| formula | space group | theory | remark | calculated band gap [eV] | lab value |
|---|---|---|---|---|---|
| Ca5Au4Ge | P4/mmm | r2SCAN meta-GGA | - | 0.0 | - |
| rhombohedral KErS₂ | R3̄m | HSE06 hybrid DFT | 4f levels left out | 3.3 | - |
| Cs2LiCeF6 | Fm-3m | r2SCAN+U | - | 2.4 | - |
| tetragonal FeNiGa₂ | P4/mmm | r2SCAN meta-GGA | - | 0.0 | - |
| cubic Ba₂PtHfO₆ | Fm3̄m | r2SCAN meta-GGA | - | 2.1 | - |
| cubic Sr₂MgWO₆ | - | GW (G0W0@r2SCAN) | - | 4.9 | Sr2MgWO6 (phase not stated): optical gap = 3.6 eV (absorption onset, approximate) |
| monoclinic Ti₄Ni₃Pd₂ | C2/m | r2SCAN meta-GGA | - | 0.0 | - |
| tetragonal LaMn₄Sn₆ | I4̄2m | r2SCAN meta-GGA | - | 0.0 | - |
| Mg8ZnN6 | P63/mcm | GW (G0W0@r2SCAN) | - | 2.6 | - |
| triclinic C₁₀H₈I₃N₂Sb | P1̄ | HSE06 hybrid DFT | - | 2.3 | - |
| filled skutterudite CeFe₄P₁₂ | - | HSE06 hybrid DFT | - | 1.2 | band gap = 0.13 eV (filled skutterudite, single crystal, fit to activated behaviour) |
| tetragonal Li₃AgAt₄ | I4̄2m | HSE06 hybrid DFT | - | 3.3 | - |
| CdGe2O5 | P-1 | HSE06 hybrid DFT | - | 3.6 | - |
| ZrTiSi2 | P21/m | r2SCAN meta-GGA | - | 0.0 | - |
| tetragonal Rb₃TeF₈ | I4̄2m | HSE06 hybrid DFT | - | 1.4 | - |
| Ti5NiIr4 | P4/mmm | r2SCAN meta-GGA | - | 0.0 | - |